In experiments on Sc3CoC4 (Immm), the volume is 11.11 Å³/atom (293 K, diffraction). Within DFT (r2SCAN), Sc₃CoC₄ (Immm) is found to have a volume of 11.1 Å³/atom.
Within DFT (PBE), La₃URu₄ (I-43m) is found to have a volume of 22.1 Å³/atom.
Within DFT (r2SCAN), BeCN₂ (Pbcm) is found to have a volume of 9.3 Å³/atom.
Within HSEsol, Cu₂SiSe₃ (Cc) is found to have a volume of 20.3 Å³/atom.